Computed values

| compound | symmetry | case | theory | remark | result | experiment |
|---|---|---|---|---|---|---|
| Ge3Hf3N8 | R3 | - | PET-OMat-S (machine-learned potential) | - | elastic tensor component C44 44.94 GPa; Poisson's ratio (Voigt–Reuss–Hill average) 0.411; longitudinal sound speed in the polycrystalline material 4.947 km s⁻¹; vt (polycrystal) 1.926 km s⁻¹; Debye temperature from elastic constants 272.1 K | - |
| CdZnSeTe | R3m | -3.6% biaxial strain in the (10-10) plane | PET-OMat-S (machine-learned potential) | - | lowest optical phonon frequency at Γ (imaginary shown as negative) 32.27 cm⁻¹ | - |
| niobium(III) nitride | I4_1md | - | HSE06 | - | calculated minimum direct band gap 1.155 eV | - |
| Sn2GeSiO8 | Cmm2 | - | PET-OMat-S (machine-learned potential) | - | volume per atom 10.7 Å^3/atom | - |
| ordered Ga1.5Al0.5O3 | R3 | ε_biax = +3% in the (0001) plane | revTPSS | - | calculated minimum direct band gap 2.556 eV | Ga1.5Al0.5O3 (alloy, monoclinic beta, C2/m): band gap 5.15 eV (film, XPS energy loss onset) |
| TaNb2N3 | Cmcm | Cmcm-type order, 33% pairs of dissimilar atoms | LDA | doubtful: it includes the strain energy of another functional's geometry | heat of formation -1.53 eV/atom | - |
| fluorite hafnium(IV) oxide | - | - | r2SCANh | - | calculated minimum direct band gap 5.151 eV | HfO2 (monoclinic, P21/c): smallest direct gap 5.61 eV (powder, 300 K, diffuse reflectance) |
| ZnHgS2 | P-4m2 | - | Stillinger-Weber (force field) | - | elastic tensor component C44 19.69 GPa; Poisson's ratio (Voigt–Reuss–Hill average) 0.371; longitudinal sound speed in the polycrystalline material 4.164 km s⁻¹; vt (polycrystal) 1.884 km s⁻¹; Debye temperature from elastic constants 224.7 K | - |